First-principles data

AsCoMn [No. 129] (+1% (001) biaxial strain) was studied in PBEsol, where its length of lattice vector a equals 3.619 Å, its cell parameter along the c axis equals 5.865 Å, its density ρ equals 8.162 g/cm^3, its avg. NN distance r_NN equals 2.370 Å, its smallest first-neighbour distance of cobalt equals 2.347 Å and its longest center-to-vertex distance in the Co coordination polyhedron equals 2.664 Å.
Fe₂MnNi₃ [No. 123] (-0.8% (001) biaxial strain) was studied in LDA, where its length of lattice vector a equals 2.373 Å, its cell parameter along the c axis equals 10.74 Å, its density ρ equals 9.407 g/cm^3, its avg. NN distance r_NN equals 2.373 Å, its smallest first-neighbour distance of iron equals 2.373 Å and its longest center-to-vertex distance in the Fe coordination polyhedron equals 2.473 Å.
Within LDA, O₆Sb₂W [No. 41] (-1% (001) biaxial strain) is found to have a length of lattice vector a of 5.237 Å, a lattice constant b of 16.40 Å, a cell parameter along the c axis of 5.400 Å, a density ρ of 7.493 g/cm^3, an avg. NN distance r_NN of 1.924 Å and a smallest first-neighbour distance of tungsten of 1.798 Å. As measured, unstrained O6Sb2W (tungstibite, P21212) has a density of 6.9 g/cm³ (single crystal).
SnSiGe2 [C2/m] (-1% biaxial strain in the (001) plane) was studied in PBE, where its length of lattice vector a equals 13.74 Å, its lattice constant b equals 4.120 Å, its cell parameter along the c axis equals 7.260 Å, its density ρ equals 4.786 g/cm^3, its avg. NN distance r_NN equals 2.475 Å and its smallest first-neighbour distance of germanium equals 2.414 Å.
Ga5AlP6 [Cm] was studied in PBE, where its length of lattice vector a equals 12.91 Å, its lattice constant b equals 3.894 Å, its cell parameter along the c axis equals 11.01 Å, its density ρ equals 3.726 g/cm^3, its avg. NN distance r_NN equals 2.382 Å and its lattice parameter β (conventional cell) equals 115.2 deg.
WC-type MoP was studied in PBE, where its length of lattice vector a equals 3.244 Å, its cell parameter along the c axis equals 3.194 Å, its density ρ equals 7.240 g/cm^3 and its avg. NN distance r_NN equals 2.461 Å. Measurements on it find a = 3.23, c = 3.2 Å (WC type) and a density of 7.34 g/cm³ (hexagonal, 298 K).
Within PBE+D3(BJ), Mo₃NbS₄Se₄ [No. 156] (+1.5% (0001) biaxial strain) is found to have a length of lattice vector a of 3.291 Å, a cell parameter along the c axis of 24.57 Å, a density ρ of 5.946 g/cm^3, an avg. NN distance r_NN of 2.481 Å, a smallest first-neighbour distance of niobium of 2.567 Å and a longest center-to-vertex distance in the Nb coordination polyhedron of 2.571 Å.
Within r2SCAN, Heusler Au₂InY is found to have a length of lattice vector a of 6.953 Å, a density ρ of 11.81 g/cm^3 and an avg. NN distance r_NN of 3.011 Å. Experiment gives it a = 6.893 Å (diffraction).